Computed values

We ran MACE-MPA-0 (machine-learned potential) on RbAgS in P-6m2 and found that its volume is 28.1 Å^3/atom.
We ran GGA-PBEsol on AlRuSc2 in P4/mmm, No. 123 (at 1.5 GPa) and found that its density of states N(E) averaged over approximately EF ± 0.2 eV is 0.415 states/eV per atom and its average band velocity magnitude at EF is 4.812 10⁵ m/s.
We ran PET-OMat-S+D3(BJ) (machine-learned potential) on SnZr3O8 in Cm, No. 8 and found that its highest phonon frequency at q = 0 for the cell used in the calculation is 821.8 cm^-1 and its ΔH_mix relative to SnO2 (C2/m) and ZrO2 (C2/m) is -1.918 meV per atom.
When GaIn4P5 in I-4, No. 82 is calculated with r2SCAN+SOC (remark: doubtful: it includes the strain energy of another functional's geometry), the ΔEf is -0.40 eV/atom.
When PtPdTe2 in C2/m, No. 12 is calculated with SOGGA, the density of states N(E) averaged over approximately EF ± 0.4 eV is 0.511 states/eV per atom and the highest phonon frequency at q = 0 for the cell used in the calculation is 177.0 cm^-1.
When CdRb2F6 in Fm-3m, No. 225 is calculated with PET-MAD-S 1.6 (machine-learned potential) (remark: without LO-TO splitting), the highest-frequency Γ mode without LO–TO splitting is 487 cm^-1.
We ran LDA on AlAg in P213, No. 198 and found that its volume is 15.9 Å^3/atom. When AlAg (R-3m) is measured, the volume is 17.18 Å³/atom (diffraction).
When BiIrTi6 in Pm-3, No. 200 is calculated with vdW-DF, the computed energy band gap is 0.00 eV.
When PtCuY2 in Fm-3m, No. 225 is calculated with GGA-PBEsol, the ΔEf is -0.72 eV/atom.
We ran GGA-PBEsol on Zn2Si2SbAs3 in C2, No. 5 and found that its longitudinal wave speed cL in a polycrystal is 5.023 km s⁻¹, its S-wave velocity of the polycrystalline material is 2.877 km s⁻¹ and its Debye temperature from elastic constants is 336.3 K.
When rhombohedral potassium metaniobate in R3m, No. 160 (biaxially strained by +1% in the (11-20) plane) is calculated with r²SCAN, the volume is 13.2 Å^3/atom. In experiments on unstrained KNbO3 (P4mm), the volume is 12.98 Å³/atom (diffraction).
We ran MVS on AcCsS2 in P63/mmc, No. 194 and found that its electron effective mass m* is 0.58 m_e.
When In3MgO in Pm-3m, No. 221 is calculated with GGA-PBEsol, the volume is 21.9 Å^3/atom.
We ran r²SCAN on AgLi2SbS4 in I-42m, No. 121 and found that its volume is 22.4 Å^3/atom.
We ran GGA-PBEsol on Ti2CuHg in P4/mmm and found that its density of states N(E) averaged over approximately EF ± 0.4 eV is 1.146 states/eV per atom, its highest phonon frequency at q = 0 for the cell used in the calculation is 290.9 cm^-1 and its ΔH_mix relative to TiHg (P4/mmm) and TiCu (P4/mmm) is 20.45 meV per atom.
When Be2C3 in Pnnm, No. 58 (ε = +3.6% along [010], all other strain components zero) is calculated with r²SCAN, the average nearest-neighbor distance ⟨dNN⟩ is 1.515 Å, the minimum first-shell distance around Be is 1.822 Å and the distance from Be to its farthest first-shell neighbor is 2.401 Å.
We ran PBEsol+DMFT on W3VSi2C6 in P3m1 and found that its largest screened d-shell local moment in the paramagnetic phase is 0.223 μ_B, its maximum instantaneous local moment of a d shell is 1.714 μ_B and its quasiparticle mass enhancement is 1.070.
When W2AgScO8 in I-4m2, No. 119 (at 7.5 GPa) is calculated with r²SCAN, the minimum optical phonon frequency ω_min at the Γ point (imaginary modes negative) is -64.74 cm^-1, the ε∞ (isotropic average) is 4.377 and the orientationally averaged refractive index in the long-wavelength limit is 2.092.
We ran GAM on cadmium metatantalate in Imm2, No. 44 (remark: without LO-TO splitting) and found that its highest-frequency Γ mode without LO–TO splitting is 883 cm^-1.
When BaLuB2O6 in R-3 is calculated with SevenNet-0 (machine-learned potential) (remark: without LO-TO splitting), the highest-frequency Γ mode without LO–TO splitting is 1068 cm^-1.
We ran LDA on Ti4CN3 in Cmmm, No. 65 and found that its volume is 9.3 Å^3/atom.
We ran r²SCAN on LiHg2AlSe4 in I-4 (+2% biaxial strain in the (110) plane) (remark: doubtful) and found that its static dielectric constant is 14.9.
We ran MACE-MPA-0 (machine-learned potential) on Fe4RuV in F-43m, No. 216 and found that its bulk modulus is 171 GPa.
We ran vdW-DF2 on LiAuH2 in R-3m (remark: without LO-TO splitting) and found that its highest-frequency Γ mode without LO–TO splitting is 1911 cm^-1.